{"formula": "FeSbO4", "sg": "F222, orthorhombic", "case": "under biaxial strain of +2.4% in the (100) plane", "xc": "DFT (PBE)", "average volume per atom [Å^3/atom]": 13.3}
{"formula": "CoSe", "sg": "P63/mmc, hexagonal", "case": "-2.4% axial strain in the [0001] direction", "xc": "r2SCAN meta-GGA", "average volume per atom [Å^3/atom]": 14.3, "measured": "unstrained CoSe (P63/mmc): volume = 15.12 Å³/atom (diffraction)"}
{"formula": "NiAs-type TiAs", "sg": "P63/mmc", "case": "+0.8% biaxial strain in the (0001) plane", "xc": "DFT (PBEsol)", "average volume per atom [Å^3/atom]": 17.3}
{"formula": "Na2SnPbI6", "sg": "P4/mmm, tetragonal", "xc": "PET-MAD-S 1.6 (machine-learned potential)", "average volume per atom [Å^3/atom]": 48.7}
{"formula": "MnSnSe3", "sg": "R3, rhombohedral", "case": "(0001)-layered antiferromagnetic order", "xc": "DFT (PBE)", "average volume per atom [Å^3/atom]": 24.8}
{"formula": "HfSi5N8", "sg": "Pm", "xc": "MACE-MPA-0 (machine-learned potential)", "average volume per atom [Å^3/atom]": 11.5}
{"formula": "Ag3Cu9Sn4", "sg": "Pm, monoclinic", "case": "+4.5% axial strain in the [001] direction", "xc": "RPBE", "average volume per atom [Å^3/atom]": 16.8}
{"formula": "Hf2Ti2TaN5", "sg": "Imm2, orthorhombic", "xc": "MACE-MPA-0 (machine-learned potential)", "average volume per atom [Å^3/atom]": 10.7}
{"formula": "ZrVMnOs", "sg": "F-43m", "xc": "r2SCAN meta-GGA", "average volume per atom [Å^3/atom]": 14.8}
{"formula": "Ge3Si5", "sg": "P3m1, trigonal", "case": "under biaxial strain of -0.5% in the (0001) plane", "xc": "PET-MAD-S 1.6 (machine-learned potential)", "average volume per atom [Å^3/atom]": 20.9}
{"formula": "bcc Fe", "sg": "Im-3m, cubic", "case": "under biaxial strain of +1% in the (001) plane", "xc": "EAM (force field)", "average volume per atom [Å^3/atom]": 11.9, "measured": "unstrained Fe (Im-3m): volume = 11.84 Å³/atom (diffraction)"}
{"formula": "In3Ga2As5", "sg": "I-4m2, tetragonal", "xc": "LAK", "average volume per atom [Å^3/atom]": 27.5}
{"formula": "CdMg4O5", "sg": "I-4m2, tetragonal", "case": "under biaxial strain of -2.4% in the (001) plane", "xc": "PET-OMat-S (machine-learned potential)", "average volume per atom [Å^3/atom]": 12.9}
{"formula": "TiHf2NbO8", "sg": "Cmmm, orthorhombic", "case": "under biaxial strain of +0.8% in the (001) plane", "xc": "DFT (PBEsol)", "average volume per atom [Å^3/atom]": 11.9}
{"formula": "Pb2SbVO6", "sg": "Pmm2, orthorhombic", "case": "+0.5% axial strain in the [010] direction", "xc": "DFT (PBEsol)", "average volume per atom [Å^3/atom]": 13.2}
{"formula": "LaAgW2O8", "sg": "C2/m", "case": "-2% biaxial strain in the (001) plane", "xc": "DFT (PBEsol)", "average volume per atom [Å^3/atom]": 13.4}
{"formula": "OsSeTe", "sg": "Pmn21, orthorhombic", "xc": "DFT (PBE)", "average volume per atom [Å^3/atom]": 21.3}
{"formula": "GaInAlN3", "sg": "C2/m, monoclinic", "xc": "PET-OMat-S+D3(BJ) (machine-learned potential)", "average volume per atom [Å^3/atom]": 10.1}
{"formula": "Li5MoNAs2", "sg": "P4/mmm, tetragonal", "xc": "DFT (PBEsol)", "average volume per atom [Å^3/atom]": 13.2}
{"formula": "CsRbSnI6", "sg": "P4/nmm", "xc": "MACE-MPA-0 (machine-learned potential)", "average volume per atom [Å^3/atom]": 47.3}
{"formula": "MgCdSn2O6", "sg": "R3, rhombohedral", "xc": "SevenNet-l3i5+D3(BJ) (machine-learned potential)", "average volume per atom [Å^3/atom]": 12.3}
{"formula": "Ge5SiN8", "sg": "I-4, tetragonal", "case": "under biaxial strain of -3% in the (001) plane", "xc": "DFT (PBE)", "average volume per atom [Å^3/atom]": 11.0}
{"formula": "GeS2", "sg": "P6222, hexagonal", "xc": "r²SCAN+rVV10", "average volume per atom [Å^3/atom]": 28.8, "measured": "GeS2 (I-42d): volume = 22.88 Å³/atom (diffraction)"}
{"formula": "cubic BaCl2", "sg": "Fm-3m", "case": "+0.5% uniaxial strain along [001]", "xc": "PBE+D3(BJ)", "average volume per atom [Å^3/atom]": 32.6, "measured": "unstrained BaCl2 (Fm-3m): volume = 32.95 Å³/atom (diffraction)"}